Calculated properties

When wurtzite AlN (P63mc) is calculated with PBE, the formation energy per atom is -1.41 eV atom⁻¹. Experiment gives it a formation enthalpy of -76.1 kcal/mol (298 K, dissociation pressure).

When CrB-type nickel monoboride is calculated with BLYP (remark: doubtful: it includes the strain energy of another functional's geometry), the formation energy per atom is -0.11 eV atom⁻¹. In the lab, NiB (Cmcm) shows a formation enthalpy of -46 kJ/mol (quoted from thermochemical reference data).

When a free-standing 2D crystal of monoclinic WMoSe2Te2 (Pm) (1-layer slab) is calculated with LDA (remark: doubtful: it includes the strain energy of another functional's geometry), the formation energy per atom is -0.28 eV atom⁻¹.

When monoclinic TaTiS2Se2 (C2/m) is calculated with LDA (remark: doubtful: it includes the strain energy of another functional's geometry), the formation energy per atom is -1.16 eV atom⁻¹.

When orthorhombic Cs3KAg4O4 (Imm2) is calculated with MACE-MPA-0 (machine-learned potential), the formation energy per atom is -0.87 eV atom⁻¹.

We ran PBE on L12 ScIn3 (remark: doubtful: it includes the strain energy of another functional's geometry) and found that its formation energy per atom is -0.28 eV atom⁻¹.

We ran PBEsol on trigonal ordered Cd0.5Zn0.5S (P3m1) and found that its formation energy per atom is -0.69 eV atom⁻¹.

We ran PBEsol on orthorhombic Ti2PtPdSi2 (Pmn2_1) (remark: doubtful: it includes the strain energy of another functional's geometry) and found that its formation energy per atom is -1.00 eV atom⁻¹.

We ran r²SCAN+rVV10 on a free-standing 2D crystal of 3R-molybdenum diselenide (1-layer slab) (remark: doubtful: it includes the strain energy of another functional's geometry) and found that its formation energy per atom is -0.68 eV atom⁻¹.

When rhombohedral Cd2TiSnO6 (R3) is calculated with PBE (remark: doubtful: it includes the strain energy of another functional's geometry), the formation energy per atom is -1.82 eV atom⁻¹.

When YSc3InN5 (I4mm) is calculated with LDA (remark: doubtful: it includes the strain energy of another functional's geometry), the formation energy per atom is -1.74 eV atom⁻¹.

When rhombohedral Cs8BaPbBr12 (R-3) is calculated with PET-OMat-S (machine-learned potential), the formation energy per atom is -1.88 eV atom⁻¹.

We ran PBE on hexagonal AlCu (P-6m2) and found that its formation energy per atom is -0.13 eV atom⁻¹. Experimentally, AlCu (η2, C2/m) has a formation enthalpy of -39.9 kJ/mol.

We ran WC on orthorhombic Ta3Ge2Si4 (C222) (remark: doubtful: it includes the strain energy of another functional's geometry) and found that its formation energy per atom is -0.45 eV atom⁻¹.

We ran PBEsol on GaAuS3 (Cc) and found that its formation energy per atom is -0.30 eV atom⁻¹.

When CoPt2Ni (Cmmm) is calculated with PBEsol, the formation energy per atom is -0.08 eV atom⁻¹.

When Na3W5 (R32) is calculated with PBE+rVV10L (remark: doubtful: it includes the strain energy of another functional's geometry), the formation energy per atom is 1.43 eV atom⁻¹.

We ran PBE+D3(BJ) on monoclinic As2SSeCl2 (P2_1/m) and found that its formation energy per atom is -0.45 eV atom⁻¹.

When TiWSn4 (Fdd2) is calculated with PET-OMAD-S (machine-learned potential), the formation energy per atom is -0.10 eV atom⁻¹.

We ran PBEsol on fluorite-type nickel disilicide (remark: doubtful: it includes the strain energy of another functional's geometry) and found that its formation energy per atom is -0.43 eV atom⁻¹. When NiSi2 (Fm-3m) is measured, the formation enthalpy is -87.7 kJ/mol (thermochemical value of Oelsen and Samson-Himmelstjerna).

We ran LDA on trigonal Cd3Se2Te (P3m1) (remark: doubtful: it includes the strain energy of another functional's geometry) and found that its formation energy per atom is -0.46 eV atom⁻¹.

We ran r²SCAN+rVV10 on RhNi4 (Immm) (remark: doubtful: it includes the strain energy of another functional's geometry) and found that its formation energy per atom is 0.02 eV atom⁻¹.

When tetragonal HfGeSi4N8 (I-4) is calculated with PW91 (remark: doubtful: it includes the strain energy of another functional's geometry), the formation energy per atom is -0.86 eV atom⁻¹.

When orthorhombic zirconium disilicide (ZrSi2) (Fddd) is calculated with PBE, the formation energy per atom is -0.57 eV atom⁻¹. When ZrSi2 (C49, Cmcm) is measured, the formation enthalpy is -159 kJ/mol, or -0.549 eV/atom (298 K).

When monoclinic Al3GaTe2Se2 (C2) is calculated with LDA (remark: doubtful: it includes the strain energy of another functional's geometry), the formation energy per atom is -0.25 eV atom⁻¹.

We ran RPBE+D3 on monoclinic ordered SiSe1.5S0.5 (Cm) (remark: doubtful: it includes the strain energy of another functional's geometry) and found that its formation energy per atom is -0.51 eV atom⁻¹.

We ran PET-OMAD-S (machine-learned potential) on cubic ordered PbTe0.75Se0.25 (Pm-3m) and found that its formation energy per atom is -0.39 eV atom⁻¹.

When cubic ordered Mg0.25Zn0.75O (Pm-3m) is calculated with PBE+D3(BJ) (remark: doubtful: it includes the strain energy of another functional's geometry), the formation energy per atom is -1.70 eV atom⁻¹.

When rhombohedral TiGa3O6 (R3) is calculated with WC (remark: doubtful: it includes the strain energy of another functional's geometry), the formation energy per atom is -2.11 eV atom⁻¹.

We ran PBEsol on Ga2Al2SiGeO10 (P1) (remark: doubtful: it includes the strain energy of another functional's geometry) and found that its formation energy per atom is -2.35 eV atom⁻¹.

We ran PBE on monoclinic Al3PAs2 (Cm) and found that its formation energy per atom is -0.53 eV atom⁻¹.

When CaAl4O7 (C2/c) is calculated with PBE, the formation energy per atom is -3.03 eV atom⁻¹. Measurements on it find a formation enthalpy of -4023.8 kJ/mol (298 K).